formula	symmetry	case	theory	result	experiment
TaO2 (tantalum dioxide)	I4_1/a, tetragonal	-	MACE-MPA-0 (machine-learned potential)	volume 12 Å^3/atom	volume 11.31 Å³/atom (diffraction)
InGaMgS4	R3m, rhombohedral	-	DFT-HSE06	conduction-band effective mass 0.21 mₑ	-
B19 TiPd	Pmma	-1% uniaxial strain along [001]	DFT-PBEsol	volume 15 Å^3/atom	unstrained TiPd (Pm-3m): volume 16.08 Å³/atom (diffraction)
Cd4GeSiO8	P2/m, monoclinic	+2.4% biaxial strain in the (010) plane, other dimensions held	PET-MAD-S 1.6 (machine-learned potential)	strain energy 16.90 meV/atom; mean biaxial stress (tension positive) 9.504 GPa	-
RuPt2Al4	C2/m, monoclinic	-	SevenNet-0 (machine-learned potential)	volume 16 Å^3/atom	-
WP2	Cmc21	-	HSEsol	computed band gap 0.0 eV	band gap 0 eV (a metal, no gap)
Cd2Hg2ZnSe5	I-4m2, tetragonal	+2% uniaxial strain along [001], other dimensions held	PET-OMAD-S (machine-learned potential)	strain energy 2.213 meV/atom; tension-positive uniaxial stress 1.296 GPa	-
CoPt2Cu3	Pmmm	+1.5% biaxial strain in the (001) plane, other dimensions held	DFT-r2SCAN	DOS within ~0.2 eV of E_F 0.489 states/eV per atom; spin polarisation in the vicinity of the Fermi level -34.38 %; maximum spin magnetic moment on a single atom 2.222 Bohr magnetons; orbital magnetic moment μ_L of the most magnetic species 0.058 Bohr magnetons; strain energy 7.465 meV/atom; mean biaxial stress (tension positive) 6.003 GPa	-
AlGa3Sb2As2	R3m, rhombohedral	-	MACE-MPA-0 (machine-learned potential)	bulk modulus B_0 53 GPa	-
RuH3	Pm-3m, cubic	-	DFT-PBEsol	volume 5 Å^3/atom	-
MoCo3Si4	R3, rhombohedral	+1% biaxial strain in the (0001) plane, other dimensions held	DFT-r2SCAN	⟨d_NN⟩ 2.316 angstrom; shortest bond length from Co to its first coordination sphere 2.301 angstrom; longest Co–neighbour distance in the first coordination sphere 2.862 angstrom	-
Fe3Co2Ni7	C2, monoclinic	-2% biaxial strain in the (001) plane	mBEEF	DOS within ~0.4 eV of E_F 0.512 states/eV per atom; spin polarisation in the vicinity of the Fermi level -47.84 %; maximum spin magnetic moment on a single atom 3.024 Bohr magnetons	-